First-principles data

Task: estimate the PET-OMat-S (machine-learned potential) result for ZrWTe$_8$ (space group No. 89) (+2.4% axial strain in the [110] direction).
Answer: volume 30.7 Å³/atom

Q: What does PET-OMat-S (machine-learned potential) give for Lu2Ru3Si5 (space group Ibam)?
A: The volume is 16.0 Å³/atom.
In experiments on Lu2Ru3Si5 (P4/mnc), the volume is 15.69 Å³/atom (diffraction).

Task: estimate the non-SCC DFTB (tight binding) result for quartz (SiO$_2$) (space group No. 154).
Answer: volume 12.3 Å³/atom
Experimentally, SiO2 (P3221) has a volume of 12.56 Å³/atom (diffraction).

Task: estimate the SevenNet-l3i5 (machine-learned potential) result for TaVO$_5$ (space group No. 107).
Answer: volume 17.6 Å³/atom
In experiments on TaVO5 (Pnma), the volume is 16.19 Å³/atom (diffraction).

Q: What does rigid-ion Morse (force field) give for ScAlO3 (space group R3c) (+1.6% biaxial strain in the (0001) plane)?
A: The volume is 10.2 Å³/atom.
Measurements on unstrained ScAlO3 (Pnma) find a volume of 9.30 Å³/atom (diffraction).

Task: estimate the DFT (LDA) result for ordered Ge$_{0.2}$Sn$_{0.8}$C (space group No. 160).
Answer: volume 15.8 Å³/atom

Task: estimate the DFT-PBE result for Ca2HfSnTe6 (space group P-3m1) (at 3 GPa).
Answer: volume 30.1 Å³/atom

Q: What does DFT-PBE give for Li$_2$IrFeO$_4$ (space group No. 166) (at p = 3 GPa) (remark: doubtful: the run may have ended in a false, metastable or unconverged electronic or spin state)?
A: The volume is 9.2 Å³/atom.